Computed values

Task: estimate the DFT-r2SCAN result for Cd6MgZnS6Se2 (Fmm2) (+3.6% biaxial strain in the (010) plane).
Answer: lattice constant a 8.575 Å, lattice constant b 8.013 Å, lattice constant c 24.26 Å, density 4.441 g/cm³, mean distance to the nearest neighbour 2.526 Å and shortest distance from Zn to its first shell of neighbours 2.380 Å

Q: What does DFT-r2SCAN give for Ba3LaAu4 (P4/mmm, No. 123)?
A: The lattice constant a is 3.917 Å, the lattice constant c is 15.85 Å, the density is 9.139 g/cm³ and the mean distance to the nearest neighbour is 3.335 Å.

Q: What does PBE+U give for Li2EuSmSi3 (Cmcm, No. 63)?
A: The lattice constant a is 4.407 Å, the lattice constant b is 18.82 Å and the lattice constant c is 6.823 Å.

Task: estimate the DFT-r2SCAN result for Hf2Co3NiSi4 (C222).
Answer: lattice constant a 5.235 Å, lattice constant b 9.584 Å, lattice constant c 5.235 Å, density 8.912 g/cm³ and mean distance to the nearest neighbour 2.346 Å

Measurements on C48H20Cl4 (P-1) find a = 4.074, b = 14.151, c = 14.771 Å (single crystal, 200 K, single-crystal X-ray diffraction, on the paper's own axes).
Task: estimate the rVV10 result for C48H20Cl4 (P-1, No. 2).
Answer: lattice constant a 3.946 Å, lattice constant b 14.03 Å, lattice constant c 14.69 Å, density 1.653 g/cm³ and mean distance to the nearest neighbour 1.249 Å

Q: What does DFT-HSE06 give for Zn2WO4 (C2/c)?
A: The lattice constant a is 7.995 Å, the lattice constant b is 10.99 Å, the lattice constant c is 4.805 Å, the density is 6.573 g/cm³, the mean distance to the nearest neighbour is 1.878 Å and the β of the conventional cell is 115.1 °.

In the lab, PdSn3 (Cmce) shows a = 17.147, b = 6.458, c = 6.488 Å (diffraction, on the paper's own axes).
Q: What does DFT-r2SCAN give for PdSn3 (Cmce, No. 64) (-1% biaxial strain in the (001) plane)?
A: The lattice constant a is 17.15 Å, the lattice constant b is 6.444 Å, the lattice constant c is 6.583 Å, the density is 8.444 g/cm³, the mean distance to the nearest neighbour is 2.810 Å and the shortest distance from Pd to its first shell of neighbours is 2.799 Å.

Task: estimate the r²SCAN+D3(BJ) result for Sb3Ga3N5As (P3m1, No. 156).
Answer: lattice constant a 3.244 Å, lattice constant c 22.97 Å, density 5.707 g/cm³, mean distance to the nearest neighbour 2.044 Å, shortest distance from Ga to its first shell of neighbours 1.875 Å and longest distance from Ga to its first shell of neighbours 1.891 Å

Task: estimate the r²SCAN+D3(BJ) result for ZrTi4Se10 (P-3m1) (at 4 GPa).
Answer: lattice constant a 3.525 Å, lattice constant c 28.71 Å, density 5.763 g/cm³, mean distance to the nearest neighbour 2.550 Å, shortest distance from Zr to its first shell of neighbours 2.630 Å and longest distance from Zr to its first shell of neighbours 2.630 Å

Q: What does DFT-r2SCAN give for ordered Ge1.75Si0.25C (P3m1, No. 156)?
A: The lattice constant a is 3.437 Å, the lattice constant c is 17.69 Å, the density is 5.362 g/cm³ and the mean distance to the nearest neighbour is 1.994 Å.

Q: What does DFT-r2SCAN give for BaSrCuP2 (Cmc21, No. 36)?
A: The lattice constant a is 4.140 Å, the lattice constant b is 17.63 Å, the lattice constant c is 7.457 Å, the density is 4.276 g/cm³, the mean distance to the nearest neighbour is 2.638 Å and the shortest distance from Sr to its first shell of neighbours is 3.087 Å.

Experiment gives unstrained ZrP2O6H2 (P-3m1) a = 5.418, c = 5.579 Å (diffraction).
Task: estimate the HSE06+D3 result for ZrP2O6H2 (P-3m1, No. 164) (+0.8% biaxial strain in the (0001) plane).
Answer: lattice constant a 5.487 Å, lattice constant c 5.451 Å, density 2.935 g/cm³, mean distance to the nearest neighbour 1.522 Å, shortest distance from P to its first shell of neighbours 1.391 Å and longest distance from P to its first shell of neighbours 1.517 Å